Calculated properties

According to SevenNet-l3i5 (machine-learned potential), Ti2MnVPt4 [#65] has a V/N of 15.1 Å³ per atom.

At the AM05 level, HfZrTi2Nb2N6 [Amm2] (remark: doubtful: it includes the strain energy of another functional's geometry) shows an energy relative to the composition-weighted average of ZrTiNbN<sub>3</sub> and HfTiNbN<sub>3</sub> in their I4mm forms of 1.758 meV per atom.

According to rMS-RPBEl, Ti2VC3 [Immm] has a V/N of 9.8 Å³ per atom.

At the HSE06 level, cubic intermetallic BaSr [Pm-3m] shows a V/N of 62.1 Å³ per atom.

At the vdW-DF-cx level, Ag2ZnTiS2Te2 [#42] shows a density of states N(E) averaged over approximately E<sub>F</sub> ± 0.2 eV of 0.122 states/eV per atom.

At the PBEsol0 level, ZnO [F-43m] (+1.2% uniaxial strain along [001]) shows a computed minimum direct band gap of 3.050 eV, a ΔE vs. the undeformed cell of 0.336 meV per atom and a uniaxial stress (+ tensile, − compressive) of 0.790 GPa. When unstrained ZnO (zinc blende, F-43m) is measured, the band gap is 3.27 eV.

At the vdW-DF3-opt1 level, 1T-titanium diselenide [P-3m1] shows a density of states N(E) averaged over approximately E<sub>F</sub> ± 0.2 eV of 0.332 states/eV per atom and a mean magnitude of the group velocity on the Fermi surface of 3.900 10⁵ m/s.

According to r²SCAN, tetragonal intermetallic LaAgMg<sub>3</sub>In<sub>2</sub> [P-4m2] has a density of states N(E) averaged over approximately E<sub>F</sub> ± 0.4 eV of 0.437 states/eV per atom, an ω<sub>max</sub>(Γ) of the simulation cell of 232.7 cm^-1 and an energy relative to the composition-weighted average of LaAgIn<sub>5</sub> and LaAgMg<sub>5</sub> in their P4/mmm forms of -102.4 meV per atom.

According to PBEsol, rhombohedral intermetallic Ti<sub>3</sub>Mo<sub>2</sub> [R-3m] (-1% biaxial strain in the (0001) plane) has a density of states N(E) averaged over approximately E<sub>F</sub> ± 0.2 eV of 1.290 states/eV per atom, a ΔE vs. the undeformed cell of 3.001 meV per atom and an average in-plane stress (σ<sub>xx</sub> + σ<sub>yy</sub>)/2 (tensile > 0) of -3.010 GPa.

According to r²SCAN, trigonal In<sub>6</sub>NP<sub>2</sub>As<sub>3</sub> [P3m1] (+2% biaxial strain in the (0001) plane) has a lattice parameter a of 4.231 Å, a c-axis lattice parameter of 20.14 Å, a volumetric mass density of 5.263 g/cc, a mean nearest-neighbor separation of 2.509 Å, a distance from indium to the closest atom in its first coordination shell of 2.162 Å and a maximum first-shell bond length around indium of 2.641 Å.

At the HSE06 level, NaAuCdSiS2Se2 [#1] shows a computed E<sub>gap</sub> of 2.40 eV.

At the r²SCAN+D4 level, CsKAuP [P21/m] (at 2 GPa) (remark: without LO-TO splitting) shows a highest-frequency Γ mode without LO–TO splitting of 328 cm^-1.

At the PBEsol level, tetragonal intermetallic MgZr<sub>2</sub>Rh [P4mm] shows a stiffness matrix element C13 of 70.97 GPa, a stiffness matrix element C33 of 123.0 GPa, a stiffness matrix element C44 of 69.16 GPa, a ν<sub>VRH</sub> of 0.271, a longitudinal acoustic velocity (polycrystalline average) of 5.032 km s⁻¹ and an isotropic aggregate V<sub>S</sub> of 2.822 km s⁻¹.

At the PBEsol level, In2SnPb [I-4m2] shows a V/N of 27.1 Å³ per atom.

According to OFR2, trigonal scandium aluminum nitride ScAlN<sub>2</sub> [P3m1] has a V/N of 12.3 Å³ per atom.

According to LDA, Mo2Ge [P-31m] (remark: doubtful: it relaxed to a cell whose proportions differ from the given one's by over 8%) has a V/N of 17.9 Å³ per atom.

At the PBEsol level, cubic lutetium nickel germanide LuNi<sub>4</sub>Ge [F-43m] (remark: without LO-TO splitting) shows a highest-frequency Γ mode without LO–TO splitting of 361 cm^-1.

At the r²SCAN level, tetragonal cadmium zinc sulfide CdZnS<sub>2</sub> [P-4m2] (-0.8% uniaxial strain along [001]) shows a mean transverse strain ε<sub>trans</sub> of 0.334 %.

At the PET-MAD-S 1.6 (machine-learned potential) level, orthorhombic intermetallic MgZr<sub>2</sub>Ta [Cmmm] shows a bulk modulus K of 78 GPa.

At the WC level, ScAlPAs [P3m1] shows an average electron effective mass of 0.70 m₀.

At the r²SCAN+D3(BJ) level, monoclinic Bi<sub>2</sub>GaO<sub>4</sub>F [C2/m] shows a V/N of 12.9 Å³ per atom.

At the DD-r²SCANH level, LiYTe2 [P3m1] shows a computed minimum direct band gap of 3.189 eV.

At the r²SCAN level, cubic chromium platinum nitride Cr<sub>3</sub>PtN [Pm-3m] shows a lattice parameter a of 3.807 Å, a volumetric mass density of 10.98 g/cc, a mean nearest-neighbor separation of 2.061 Å and a mean interatomic distance between chromium and its 2 nearest neighbouring atoms of 1.904 Å. Experimentally, it has a = 3.879 Å (experimental column of Table 9.1).

At the r²SCAN+SOC level, tetragonal intermetallic NbRhPtZn [I-4m2] shows a V/N of 14.9 Å³ per atom.

At the optB88-vdW level, rhombohedral lithium hafnium chloride [R-3] (-2% uniaxial strain along [11-20]) shows a V/N of 21.8 Å³ per atom.

According to LDA, hexagonal calcium gallium silicide CaGa<sub>2</sub>Si<sub>2</sub> [P6<sub>3</sub>/mmc] (remark: doubtful) has a density of states N(E) averaged over approximately E<sub>F</sub> ± 0.2 eV of 0.402 states/eV per atom.

At the HSE06 level, triclinic MgBeSn<sub>2</sub>P<sub>2</sub>As<sub>2</sub> [P1] (+3% biaxial strain in the (001) plane, other dimensions held) shows a wavenumber of the lowest-lying optical phonon at the Brillouin zone centre (negative if imaginary) of 88.40 cm^-1.

At the HSE06 level, orthorhombic yttrium nickel silicide YNi<sub>4</sub>Si [Cmmm] shows a density of states N(E) averaged over approximately E<sub>F</sub> ± 0.2 eV of 0.431 states/eV per atom.

At the r²SCAN level, tetragonal calcium chromate [I4<sub>1</sub>/amd] shows an E<sub>form</sub> of -2.47 eV per atom. Measurements on it find a formation enthalpy of -1379.1 kJ/mol (single crystal, 298 K).

According to TM, hexagonal hafnium osmium phosphide HfOsP [P-62m] (on the lattice of TiOsP) has a density of states N(E) averaged over approximately E<sub>F</sub> ± 0.2 eV of 0.545 states/eV per atom.

According to MACE-MPA-0 (machine-learned potential), tetragonal vanadium molybdenum tantalum oxide VMoTaO<sub>6</sub> [P4<sub>2</sub>nm] (remark: not the ground state) has a V/N of 11.7 Å³ per atom.

At the evGW@r²SCAN level, rhombohedral Al<sub>5</sub>N<sub>2</sub>P<sub>3</sub> [R3m] (on the lattice of Ga5N2P3) shows a computed E<sub>gap</sub> of 1.34 eV.